zincblende GaN (space group F-43m), Br at the N position, on 1 of 16 sublattice sites by OFR2 (remark: doubtful: the moment doesn't fit the electron count, so bands are partly filled on this k-mesh) => net spin moment of the cell 0.518 μB, largest spin moment on one atom 0.022 μB
Mg5Se4Te (space group I-4m2) by r²SCAN+D3(BJ) (remark: doubtful: it includes the strain energy of another functional's geometry) => formation energy -1.4 eV/atom
Nb5Ru6Pt (space group C2/m) by vdW-DF2 => density of states within about 0.4 eV of the Fermi level 0.862 states/eV per atom
Co2NiCu3 (space group P3m1), (11-20) face, 6.2 Å thick layer by GGA-PBEsol => work function 4.6 eV
Cs3SO4F (space group P-43m) by GGA-PBEsol => calculated band gap 4.6 eV
YTaO4 (space group I4_1md), (110) face, 12.2 Å thick layer by HSE => calculated smallest direct gap 5.110 eV [experiment: bulk YTaO4 (C2/c): optical gap 5.0 eV (single crystal, absorption edge from Tauc plots of polarized transmittance)]
NiO2, S at the O position in a sheet, on 1 of 24 sublattice sites by HSE (remark: doubtful: it includes the strain energy of another functional's geometry) => substitution energy 1.0 eV
D03 Ta3W (space group Fm-3m), (110) surface, 6.9 Å film by r²SCAN+SOC => work function 4.9 eV
Cu3Au-type PtCu3, W at the Pt position, on 1 of 8 sublattice sites by SCAN+rVV10 (remark: doubtful: the average over energy may be far from the value at the Fermi level itself, and can even change the other way) => density of states within about 0.4 eV of the Fermi level 0.473 states/eV per atom
NiAuIn4 (space group P4/mmm), neutral In-on-Au antisite, periodic cell with 24 atoms by HSE => density of states within about 0.4 eV of the Fermi level 0.299 states/eV per atom
Co7B3 (space group P6_3mc), Fe at the Co position (site 1 of 3), on 1 of 28 sublattice sites by GGA-PBEsol => substitution energy -0.1 eV
KPdH (space group Cmcm), (100) surface, 5.4 Å film by GGA-PBEsol => surface energy 0.3 J/m2
In4Al2P3SbAs2 (space group R3) by HSE (remark: doubtful: it includes the strain energy of another functional's geometry) => formation energy -0.4 eV/atom
Cu3Ge (space group I4/mmm), (100) face, 7.3 Å thick layer by HSE (remark: doubtful: it includes the strain energy of another functional's geometry) => surface energy 1.2 J/m2
Pt2CuS4 (space group P2/m) by HSE => calculated widest gap near the Fermi level 0.963 eV, calculated gap between filled and empty levels 0.963 eV
Cs2PoI6 (space group Fm-3m), (111) surface, 6.8 Å film by r²SCAN => electron affinity 3.9 eV
Fe5CoPt4 (space group Pmmm), (110) face, 4.3 Å thick layer by optB88-vdW => work function 4.8 eV
SrFe2P2 (space group I4/mmm), (101) face, 3.6 Å thick layer by GGA-PBEsol => mean distance to the nearest neighbour 2.363 Å, distance between the film's outermost nuclei 2.580 Å, shortest distance between two atoms 2.188 Å
Cu2InGaSe2Te2 (space group C2), As substituting for Te, 25% As by DFT-LDA => calculated gap between filled and empty levels 0.000 eV
InAu2Sb (space group P-6m2), (11-20) face, 4.3 Å thick layer by HSE (remark: doubtful) => work function 4.4 eV
ordered In0.2Al0.8P0.4As0.6 (space group Cm), (010) face, 4.0 Å thick layer by HSE => calculated band gap 2.7 eV
Fe3Si (space group P6_3/mmc), (0001) face, 6.1 Å thick layer by r²SCAN (remark: doubtful) => orbital moment of the most magnetic element 0.049 μB
Sc3ZrO (space group Cm) by HSE => density of states within about 0.4 eV of the Fermi level 0.770 states/eV per atom
MgLaPd4In2 (space group R-3m), (11-20) face, 6.8 Å thick layer by DFT-LDA (remark: doubtful: it includes the strain energy of another functional's geometry) => surface energy 1.3 J/m2
GeSb2Te4, neutral Ge vacancy in a sheet, periodic cell with 28 atoms by HSE => calculated widest gap near the Fermi level 0.254 eV, calculated gap between filled and empty levels 0.000 eV
NaIn2I3 (space group Immm), (001) face, 21.5 Å thick layer by r²SCAN => surface energy 0.1 J/m2
HfTi4MoN6 (space group C2/m), (100) face, 9.1 Å thick layer by GGA-PBEsol => calculated band gap 0.0 eV
TaNbNi (space group Fmmm), (110) surface, 6.3 Å film by HSE => work function 4.2 eV
InAlO3 (space group R3c), (11-20) face, 7.7 Å thick layer by HSE => surface energy 1.4 J/m2
PdAuSnSb (space group P3m1), (11-20) surface, 8.4 Å film by DFT-LDA => work function 4.8 eV
InNbO4 (space group P2/c), Pt substituting for In, 1 in 8 by MS1 => net spin moment of the cell 1 μB, largest spin moment on one atom 0.543 μB
BaRh2GaAs (space group I4mm), Al substituting for Ga, 1 in 5 by MS0 (remark: doubtful: it includes the strain energy of another functional's geometry) => substitution energy 0.0 eV